DFT results

Crystal & Space group & expt. & Method & Result \\
\hline
RbSnAs & P63mc & - & DFT-PBE & theoretical Eg^dir 0.46 eV \\
NbCu3Te3S & R3m, #160 & - & r2SCAN+rVV10 & calculated density 5.95 g/cc; E_hull (compound itself excluded from the hull) 21 meV per atom; energy of cohesion 4.14 eV/atom \\
TaKF6 & P42/mcm, #132 & - & DFT-r2SCAN & magnetic moment 0.00 μB/atom \\
GaMo4S8 & R3m & GaMo4S8 (F-43m): volume 17.77 Å³/atom (diffraction) & DFT-PBE & cell volume per atom 18.2 Å³/atom \\
Fe10Zr10Si10H9 & P-4, #81 & - & DFT-PBEsol & magnetic moment 0.02 μB/atom \\
ZnPt2Zr & Fm-3m, #225 & - & DFT-PBE & calculated density 13.42 g/cc; energy of cohesion 5.43 eV/atom; density of states at the Fermi level 0.51 per eV per atom \\
AlCaRbF6 & F-43m, #216 & - & r2SCAN0 & formation enthalpy -3.91 eV/atom \\
BiCuSCl2 & Cmcm & optical gap 1.25 eV (at an unstated temperature, by diffuse reflectance, on a polycrystalline sample) & DFT-PBE & theoretical Eg^dir 0.64 eV \\
Be2CaTeO6 & R-3, #148 & - & DFT-r2SCAN & calculated density 4.25 g/cc; E_hull (compound itself excluded from the hull) 46 meV per atom; energy of cohesion 5.23 eV/atom \\
LaTbNi4Sb4 & P4mm & - & DFT-r2SCAN & cell volume per atom 19.7 Å³/atom \\
Cs3SeS2 & P31m, #157 & - & DFT-HSE06 & theoretical Eg^dir 2.41 eV \\
MoU2 & Fmmm, #69 & - & DFT-r2SCAN & largest local moment 0.12 Bohr magnetons; magnetization 0.00 T; absolute DOS spin polarization at EF 0.0 % \\